DFT results

With r²SCAN, we obtain for GeC2O6 [C222] a volume of 10.5 A^3/atom.

With MACE-MPA-0 (machine-learned potential), we obtain for YSc$_2$In$_3$N$_6$ [Cm, No. 8] a Hill shear modulus of 91.28 GPa, an E$_{VRH}$ of 229.8 GPa, a Poisson's ratio (Voigt–Reuss–Hill average) of 0.259, a longitudinal wave speed c$_L$ in a polycrystal of 6.547 km s⁻¹, a polycrystalline transverse sound velocity of 3.735 km s⁻¹ and a θ$_D$ from elastic constants of 527.7 K.

Calculations on RuCo [P3m1] (+2% biaxial strain in the (0001) plane, other dimensions held) with GGA-PBEsol yield a mean nearest-neighbor separation of 2.517 Å, a shortest Co nearest-neighbour distance of 2.447 Å and a first-shell Co bond distance (max.) of 2.667 Å.

With PBE+D3(BJ), we obtain for TiSn$_2$PtS$_8$ [P2/m, No. 10] (-0.75% uniaxial strain along [100]) a first-shell Pt bond distance (max.) of 2.399 Å and a mean transverse normal strain of 0.258 %.

With GGA-PBE, we obtain for barium hydride [Fm$\bar{3}$m, No. 225] a volume of 21.2 A^3/atom. In experiments on BaH2 (Pnma), the volume is 18.54 Å³/atom (diffraction).

Calculations on As4Sb2STe8 [C2/m] with PET-MAD-S 1.6 (machine-learned potential) (remark: doubtful: it includes the strain energy of another functional's geometry) yield a formation energy from the elements of -0.02 eV/atom.

Calculations on LaPd$_5$ [P6/mmm, No. 191] with LAK yield a calculated bandgap energy of 0.00 eV.

Calculations on Pb$_2$SeTe [P3m1, No. 156] with MACE-MPA-0 (machine-learned potential) yield a volume of 41.5 A^3/atom.

Calculations on PbSi$_5$C$_6$ [P3m1, No. 156] with GFN1-xTB (tight binding) (remark: without LO-TO splitting) yield an ω$_{max}$(Γ) of 882 cm⁻¹.

Calculations on HgZnTe2 [P3m1] (+1.5% uniaxial strain along [0001], other dimensions held) with LDA yield a calculated bandgap energy of 0.00 eV.

Calculations on In$_3$PAs$_2$ [P3m1, No. 156] with GGA-PBE yield a formation energy from the elements of -0.23 eV/atom.

With GGA-PBE, we obtain for manganese metal [Fmmm, No. 69] (at 5 GPa) a volume of 11.0 A^3/atom. Experimentally, Mn (I-43m) at ambient pressure has a volume of 12.20 Å³/atom (diffraction).